V3Cr3Mn2 in Pmmm, neutral V vacancy (site 2 of 3), 32-atom cell
functional: HSEsol
density of states within about 0.4 eV of the Fermi level: 0.529 states/eV per atom

(100)-oriented tetragonal BaCuSi surface in P4/nmm, No. 129, 6.2 Å thick film
functional: DFT-PBEsol
work function: 2.1 eV

tetragonal Sr2Mg4InGa3 in P-4m2, No. 115, neutral Mg antisite on the Ga site (Mg_Ga) (5-fold site), 30-atom supercell
functional: DFT-PBEsol
density of states within about 0.4 eV of the Fermi level: 0.514 states/eV per atom

(001)-oriented monoclinic ZrSnO4 surface in C2/c, No. 15, 7.6 Å thick film
functional: r²SCAN+rVV10
surface energy: 1.5 J/m²

CaCo2Sn2 in I4/mmm, (101) surface, 11.7 Å film
functional: DFT-r2SCAN
work function: 4.2 eV

hexagonal Sr2AgPdAu8 in P-6m2, No. 187
functional: DFT-r2SCAN
lattice constant a: 5.625 Å
lattice constant c: 9.194 Å
density: 12.95 g/cm³
mean distance to the nearest neighbour: 2.878 Å
mean distance from Au to its 6 nearest neighbours: 2.811 Å

Sb4Se3Te3 in Immm, (100) surface, 8.5 Å film
functional: HSEsol
remark: doubtful
density of states within about 0.2 eV of the Fermi level: 0.290 states/eV per atom

Ta2IrGa3 in P63/mmc, neutral Ir vacancy, 36-atom cell, from the pure elements
functional: DFT-r2SCAN
formation energy: 1.8 eV

γ2-Mn5Al8 in R3m, Fe substituting for Mn (next to 6 Al and 6 Mn), 1 in 10
functional: DFT-r2SCAN
density of states within about 0.4 eV of the Fermi level: 0.488 states/eV per atom
spin polarisation near the Fermi level: -24.33 %
net spin moment of the cell: 27.62 μB
largest spin moment on one atom: 3.332 μB

Hf6Al2N in Fm-3m, neutral H interstitial, 36-atom cell, from the pure elements
functional: DFT-HSE06
remark: doubtful: it includes the strain energy of another functional's geometry
formation energy: -0.5 eV

monoclinic Ga6Al2N5P3 in Cm, No. 8, neutral Ga interstitial (Ga_i), 32-atom supercell
functional: DFT-HSE06
density of states within about 0.4 eV of the Fermi level: 0.111 states/eV per atom

K2HgSnSe4 in I-42m, (100) surface, 12.0 Å film
functional: DFT (LDA)
remark: doubtful: it includes the strain energy of another functional's geometry
surface energy: 0.3 J/m²

Cd5Se3Te2 in R3m, (010) surface, 4.4 Å film
functional: AM05
electron affinity: 3.3 eV

gamma-magnesium orthogermanate
functional: r²SCAN+rVV10
calculated widest gap near the Fermi level: 4.138 eV
calculated gap between filled and empty levels: 4.138 eV
lab value: Mg2GeO4 (spinel, Fd-3m): optical gap = 5.1 eV (film, spectroscopic ellipsometry)

(11-20)-oriented rhombohedral Sc2ZrN2 surface in R-3m, No. 166, 11.2 Å thick film
functional: DFT-r2SCAN
density of states within about 0.2 eV of the Fermi level: 0.585 states/eV per atom

ScCo2In in P4/mmm, neutral In vacancy, 32-atom cell
functional: DFT-r2SCAN
density of states within about 0.4 eV of the Fermi level: 0.700 states/eV per atom

D022 Pd3In, Re substituting for In (Re_In), substituted fraction x = 1/8
functional: optB86b-vdW
density of states within about 0.4 eV of the Fermi level: 0.614 states/eV per atom

(100)-oriented tetragonal LaYBi surface in P4/nmm, No. 129, 6.9 Å thick film
functional: DFT-PBEsol
surface energy: 1.0 J/m²

orthorhombic CaPdAg in Imma, No. 74
functional: DFT-r2SCAN
volume: 20 Å³ per atom

orthorhombic La2PtPd5 in Pbam, No. 55, neutral vacancy on the La sublattice (V_La), 32-atom supercell
functional: DFT (LDA)
density of states within about 0.4 eV of the Fermi level: 0.660 states/eV per atom

monoclinic Bi2Te2S in C2/m, No. 12
functional: DFT-r2SCAN
calculated band gap: 0.6 eV
lab value: Bi2Te2S (R-3m): band gap = 0.22 eV (polycrystal, from the Seebeck coefficient against temperature)

hexagonal LaHg2 in P6/mmm, No. 191
functional: rev-vdW-DF2
remark: doubtful: it includes the strain energy of another functional's geometry
formation energy: -0.5 eV per atom

Ag3Al in R-3m, (11-20) surface, 4.3 Å film
functional: DFT-PBEsol
work function: 4.5 eV

(110)-oriented tetragonal V8Ru surface in I4/mmm, No. 139, 12.6 Å thick film
functional: DFT-PBEsol
density of states within about 0.2 eV of the Fermi level: 1.262 states/eV per atom